DFT results

With rSCAN, we obtain for SnGe3SSe3 in #6 (uniaxially strained by +3.6% along [010]) a calculated Eg^dir of 0.925 eV.

In the lab, BN (P63/mmc) shows a Young's modulus of 85.495 GPa (hexagonal, ceramic, 298 K, hot-pressed, parallel to pressing), a C11 of 788 GPa (hexagonal layered, Brillouin scattering), a C12 of 150 GPa (hexagonal, pyrolytic) and a C33 of 32 GPa (hexagonal). In the lab, BN (cubic, F-43m) shows a shear modulus of 409 GPa (isotropic average). With GFN1-xTB (tight binding), we obtain for h-BN a Voigt–Reuss–Hill shear modulus of 79.69 GPa, an E_VRH of 197.6 GPa, an elastic tensor component C11 of 843.7 GPa, an elastic tensor component C12 of 240.0 GPa, an elastic tensor component C13 of 1.29 GPa and an elastic tensor component C33 of 10.65 GPa.

Calculations on NaLiBi2F12 in #166 with SevenNet-0 (machine-learned potential) (remark: without LO-TO splitting) yield a highest phonon wavenumber at q = 0 (without LO–TO splitting) of 552 cm^-1.

With PET-OMAD-S (machine-learned potential), we obtain for BeCd3Zn3Se7 in R3m (remark: without LO-TO splitting) a highest phonon wavenumber at q = 0 (without LO–TO splitting) of 522 cm^-1.

In the lab, unstrained MoN (P63mc) shows a volume of 10.01 Å³/atom (diffraction). With rSCAN, we obtain for WC-type MoN (biaxially strained by +0.8% in the (0001) plane) an atomic volume of 10.2 Å³/atom.

With MACE-MPA-0 (machine-learned potential), we obtain for CoFe3 in #123 (remark: without LO-TO splitting) a highest phonon wavenumber at q = 0 (without LO–TO splitting) of 252 cm^-1.

With MACE-MPA-0 (machine-learned potential), we obtain for ordered Si0.5Ge0.5 in #194 a bulk modulus K of 77 GPa.

Calculations on BiTiO3 in #221 with MACE-MPA-0 (machine-learned potential) yield a Voigt–Reuss–Hill shear modulus of 63.73 GPa, an E_VRH of 171.2 GPa, an elastic tensor component C11 of 280.3 GPa, an elastic tensor component C12 of 133.0 GPa, an elastic tensor component C44 of 57.86 GPa and a Poisson's ratio (Voigt–Reuss–Hill average) of 0.343.

Calculations on InGaB2N4 in #6 with r²SCAN yield a hole eff. mass (directional harmonic avg.) of 0.544 m0.

With PBEsol, we obtain for a two-dimensional crystal of Fe2PCl (+0.5% uniaxial strain along the shortest lattice vector) (remark: doubtful: the cells may differ in a second way, such as a distortion that only some of them made, so their differences needn't come from the stated change) a mean nearest-neighbor separation of 2.296 Å, a geometric thickness (center to center of the outermost atoms) of 3.192 Å, a smallest first-neighbour distance of iron of 2.266 Å, a longest Fe–neighbour distance in the first coordination sphere of 2.394 Å and a lateral strain ε_lat (in-plane) of -2.156 %.

Calculations on NaLiSiH6 in #216 (uniaxially strained by +0.5% along [111]) with GW (G0W0 from PBE) yield a calculated band-gap energy of 3.83 eV.

Calculations on NiCuAl2 in #156 with SevenNet-0 (machine-learned potential) yield an E_form of -0.13 eV atom⁻¹.

Calculations on Hf2Ta2NbC5 in #166 with PBE yield an atomic volume of 11.6 Å³/atom.

With PET-MAD-S 1.6 (machine-learned potential), we obtain for In5PAs3Sb in #8 an E_form of -0.33 eV atom⁻¹.

With r2SCAN+D3(BJ)-ATM, we obtain for TaVO5 in Pm a calculated Eg^dir of 1.736 eV.

Calculations on ordered Mg0.5Zn0.5O in #115 with PBE yield a lattice constant a of 3.282 Å, a unit-cell edge length c of 4.548 Å, a ρ_calc of 4.125 g/cm³ and a mean nearest-neighbor separation of 1.991 Å.